Computed values

La2Np2O7 (space group Fd-3m) was studied in HSE06, where its calculated band gap E$_g$ equals 2.4 eV.
Within r²SCAN, monoclinic Zn-Ga-Sn compound ZnGa$_6$Sn$_2$ (space group C2/m) is found to have a calculated band gap E$_g$ of 0.0 eV.
Within r²SCAN, monoclinic Fe-Ni-Ir compound Fe$_2$Ni$_3$Ir$_2$ (space group C2/m) is found to have a calculated band gap E$_g$ of 0.0 eV.
monoclinic C$_{13}$H$_8$Br$_3$CuN$_2$O (space group Pc) was studied in r2SCAN+rVV10, where its calculated band gap E$_g$ equals 1.6 eV.
rhombohedral Ba-Pd-Sn compound Ba$_2$Pd$_3$Sn (space group R$\bar{3}$m) was studied in r²SCAN, where its calculated band gap E$_g$ equals 0.0 eV.
rhombohedral CsBe$_2$ScF$_8$ (cesium beryllium scandium fluoride) (space group R$\bar{3}$) was studied in r²SCAN, where its calculated band gap E$_g$ equals 6.7 eV.
orthorhombic CsTmZnSe$_3$ (cesium thulium zinc selenide) (space group Cmcm) was studied in GW (G₀W₀@r2SCAN) (remark: 4f levels left out), where its calculated band gap E$_g$ equals 3.9 eV.
Within HSE06, trigonal NaTlSnBr$_6$ (sodium thallium tin bromide) (space group P$\bar{3}$1c) is found to have a calculated band gap E$_g$ of 2.3 eV.
UCr₂Se₆ (space group C2/m, #12) was studied in r2SCAN+rVV10, where its calculated band gap E$_g$ equals 0.0 eV.
Within HSE06, tetragonal Ag$_2$HgGeTe$_4$ (space group I$\bar{4}$2m) is found to have a calculated band gap E$_g$ of 0.2 eV.
tetragonal PbBiNpO$_6$ (lead bismuth neptunium oxide) (space group P4$_2$nm) was studied in r²SCAN, where its calculated band gap E$_g$ equals 0.7 eV.
Within GW (G₀W₀@r2SCAN), CdGaSbTe (space group R3m) is found to have a calculated band gap E$_g$ of 0.7 eV.
LiHgBi (space group F-43m) was studied in r2SCAN+rVV10, where its calculated band gap E$_g$ equals 0.0 eV.
RbK2NaI4 (space group P2/m) was studied in HSE06, where its calculated band gap E$_g$ equals 4.8 eV.
orthorhombic Hf-Ag-In compound Hf$_4$AgIn (space group Cmmm) was studied in r²SCAN, where its calculated band gap E$_g$ equals 0.0 eV.
tetragonal Sr$_2$PtTiO$_6$ (strontium platinum titanium oxide) (space group I4/m) was studied in HSE06, where its calculated band gap E$_g$ equals 2.6 eV.
C10H10ClCrNO3 (space group P-1) was studied in HSE06, where its calculated band gap E$_g$ equals 3.3 eV.
Ta3VRu4 (space group Pmmm) was studied in r²SCAN, where its calculated band gap E$_g$ equals 0.0 eV.
BiCrO3 (space group R3c) was studied in HSE06, where its calculated band gap E$_g$ equals 3.5 eV. When BiCrO3 (monoclinic distorted perovskite, C2/c) is measured, the band gap is 1.4 eV (powder, soft X-ray emission and absorption).
cubic Na$_{10}$CaSi$_{12}$ (sodium calcium silicide) (space group I$\bar{4}$3m) was studied in HSE06, where its calculated band gap E$_g$ equals 1.4 eV.
orthorhombic Pd-Au-Zn compound PdAu$_2$Zn$_6$ (space group Immm) was studied in r²SCAN, where its calculated band gap E$_g$ equals 0.0 eV.
AgAsS2 (space group C2/c) was studied in r²SCAN, where its calculated band gap E$_g$ equals 0.8 eV. In the lab, AgAsS2 (phase not stated) shows a band gap of 1.95 eV.
Within HSE06, orthorhombic CsK$_2$AgS$_2$ (cesium potassium silver sulfide) (space group Pnnm) is found to have a calculated band gap E$_g$ of 3.4 eV.
orthorhombic BaBAsS$_4$ (space group Pnma) was studied in HSE06, where its calculated band gap E$_g$ equals 3.3 eV.
Within r2SCAN+rVV10, cubic Fr$_2$LiPmI$_6$ (francium lithium promethium iodide) (space group Fm$\bar{3}$m) (remark: 4f levels left out) is found to have a calculated band gap E$_g$ of 3.3 eV.
Within HSE06, rhombohedral KNa$_2$AcBr$_6$ (potassium sodium actinium bromide) (space group R3) is found to have a calculated band gap E$_g$ of 5.7 eV.
monoclinic ordered Cs$_{1.5}$Na$_{0.5}$NpTe$_3$ (space group C2/m) was studied in HSE06, where its calculated band gap E$_g$ equals 1.7 eV.
monoclinic Fe$_2$O(CO$_3$)$_2$ (space group C2/c) was studied in HSE06, where its calculated band gap E$_g$ equals 4.0 eV.
cubic YNi$_3$Co$_4$O$_{12}$ (yttrium nickel cobalt oxide) (space group Im$\bar{3}$) was studied in HSE06, where its calculated band gap E$_g$ equals 2.4 eV.
triclinic C$_{12}$H$_{18}$ClIrO (space group P$\bar{1}$) was studied in HSE06, where its calculated band gap E$_g$ equals 4.0 eV.
Within HSE06, monoclinic Rb$_2$Am$_3$O$_6$ (rubidium americium oxide) (space group C2/m) is found to have a calculated band gap E$_g$ of 0.1 eV.
RbNa2BiF6 (space group R3) was studied in r²SCAN, where its calculated band gap E$_g$ equals 5.4 eV.